First-principles data

## C<sub>14</sub>H<sub>24</sub>N<sub>2</sub>NiO<sub>15</sub>P<sub>4</sub> [C2/c]
HSE results
largest atomic spin magnetic moment: 1.746 Bohr magnetons

## H<sub>2</sub>ZnF<sub>4</sub> [C2/m]
rev-vdW-DF2 results
ΔH<sub>f</sub>: -1.82 eV per atom

## Cs<sub>3</sub>SO<sub>4</sub>Cl [P-43m]
SevenNet-l3i5 (machine-learned potential) results
isotropic shear modulus μ (Hill approximation): 5.53 GPa
E<sub>Hill</sub>: 15.66 GPa
elastic constant C<sub>11</sub>: 60.47 GPa
elastic constant C<sub>12</sub>: 16.69 GPa
elastic constant C<sub>44</sub>: 1.04 GPa
Poisson's ratio (Hill): 0.417

## ordered W<sub>0.5</sub>Mo<sub>0.5</sub>N [P-6m2]
HSE results
ΔH<sub>f</sub>: -0.15 eV per atom

## C2H4O2SSe [Pc], at 1.5 GPa
LDA results
calculated direct band gap: 2.934 eV

## sinoite (disilicon dinitride oxide), [100], [010] shear strain component = +2.4%
PBEsol+D3(BJ) results
calculated band-gap energy: 5.02 eV

## In<sub>2</sub>CN<sub>2</sub>O<sub>2</sub> [P-3m1]
GGA-PBEsol results
remark: without LO-TO splitting
top zone-centre optical mode: 2129 cm⁻¹

## SrTiPb<sub>2</sub>O<sub>6</sub> [P4mm]
HSEsol results
calculated direct band gap: 2.638 eV

## Fe4Pd4Ni5 [I4/m]
PET-OMat-S (machine-learned potential) results
remark: without LO-TO splitting
top zone-centre optical mode: 256 cm⁻¹

## C49 zirconium disilicide, uniaxial strain ∥ [100]: +0.75%
MVS results
remark: doubtful: the k-mesh, or the interpolation on it, may be too coarse
density of electronic states g(E) within roughly 0.2 eV on either side of the Fermi level: 0.227 states/eV per atom

## BeCdSnGeP<sub>4</sub> [I-4]
HSE results
mean atomic volume: 21.2 A^3/atom

## ordered In<sub>2.5</sub>Ga<sub>0.5</sub>Te<sub>4</sub> [I-4], under an applied pressure of 1 GPa
GGA-PBEsol results
density of electronic states g(E) within roughly 0.4 eV on either side of the Fermi level: 0.256 states/eV per atom

## C<sub>20</sub>H<sub>14</sub>N<sub>2</sub>O<sub>2</sub> [P-1]
SOGGA11 results
remark: doubtful: it includes the strain energy of another functional's geometry
ΔH<sub>f</sub>: -0.03 eV per atom

## boron nitride (BN) [Fmm2]
TASK results
calculated direct band gap: 6.121 eV
experimental value: BN (hexagonal layered, P63/mmc): smallest direct gap = 6.36 eV (film, 300 K, photocurrent excitation spectroscopy)

## CdSnMg<sub>2</sub>O<sub>4</sub> [Pmm2]
HSE results
calculated band-gap energy: 0.91 eV

## PbCdSSe [Cm]
PBEsol0 results
calculated band-gap energy: 1.22 eV

## InAsSTe<sub>2</sub> [Imm2]
MACE-MPA-0 (machine-learned potential) results
lowest ω<sub>opt</sub>(Γ) (< 0 if imaginary): -142.4 cm⁻¹

## MgAg<sub>2</sub>ZrSe<sub>4</sub> [I-4]
LDA results
calculated direct band gap: 1.951 eV

## NbV<sub>2</sub>Sb [Ama2]
PET-MAD-S 1.6 (machine-learned potential) results
isotropic shear modulus μ (Hill approximation): 82.03 GPa
E<sub>Hill</sub>: 209.1 GPa
Poisson's ratio (Hill): 0.274
longitudinal wave velocity of the polycrystalline aggregate: 5.685 km s⁻¹
transverse sound velocity v<sub>t</sub> of the polycrystalline aggregate: 3.170 km s⁻¹
θ<sub>D</sub>^el: 416.2 K

## Ag<sub>2</sub>SnS<sub>2</sub>Te [Cmc2<sub>1</sub>], +1.5% [100] uniaxial strain, lateral dimensions fixed
SCAN0 results
calculated band-gap energy: 1.98 eV

## ordered TiTa<sub>0.5</sub>Nb<sub>0.5</sub>CuAl<sub>5</sub> [I4/mmm]
MACE-MPA-0 (machine-learned potential) results
isotropic shear modulus μ (Hill approximation): 80.99 GPa
E<sub>Hill</sub>: 204.4 GPa
elastic constant C<sub>11</sub>: 327.7 GPa
elastic constant C<sub>12</sub>: 21.10 GPa
elastic constant C<sub>13</sub>: 83.22 GPa
elastic constant C<sub>33</sub>: 259.1 GPa

## AlN [F-43m], at 9 GPa
GGA-PBEsol results
calculated direct band gap: 4.393 eV
experimental value: AlN (F-43m): smallest direct gap = 5.93 eV (film, spectroscopic ellipsometry)

## rock-salt ScN [Fm-3m], -0.75% biaxial strain in the (110) plane
LDA results
mean atomic volume: 10.7 A^3/atom
experimental value: unstrained ScN (Fm-3m): volume = 11.46 Å³/atom (diffraction)

## Y<sub>3</sub>Ni<sub>2</sub>MnAl<sub>3</sub> [P-62m]
PBEsol+DMFT results
largest local d moment surviving at long times in the paramagnet: 2.708 Bohr magnetons
largest instantaneous d-electron local moment: 3.039 Bohr magnetons

## Sr<sub>2</sub>ZrPbO<sub>6</sub> [P2<sub>1</sub>/c]
r²SCAN results
calculated band-gap energy: 2.77 eV

## AgInSeTe [R3m], +1.2% biaxial strain in the (0001) plane
TM results
remark: doubtful
average v<sub>F</sub>: 3.383 10⁵ m/s

## Y<sub>3</sub>MnAl<sub>3</sub>SiGe [P-6], ferromagnetic (10-11) planes stacked antiferromagnetically
HSE results
magnetic moment per atom: 0.00 μB per atom

## ordered Pb<sub>3</sub>Cd<sub>2</sub>Se<sub>2</sub>Te<sub>0.5</sub>S<sub>2.5</sub> [Pm], uniaxial strain ∥ [100]: -1.5%
OFR2 results
calculated band-gap energy: 0.45 eV

## CaYCo<sub>2</sub>Ga [Imm2]
MACE-MPA-0 (machine-learned potential) results
bulk elastic modulus: 76 GPa

## tin disulfide (SnS<sub>2</sub>) [Fd-3m]
HSE results
calculated band-gap energy: 2.06 eV
experimental value: SnS2 (P-3m1): band gap = 2.17 eV

## Ba<sub>3</sub>ZrTi<sub>2</sub>O<sub>9</sub> [Cmmm], under an applied pressure of 6 GPa
evGW@r2SCAN results
calculated direct band gap: 4.521 eV

## Ti-Cr-Ir compound TiCrIr6 [P4/mmm, no. 123]
r²SCAN results
magnetic moment per atom: 0.14 μB per atom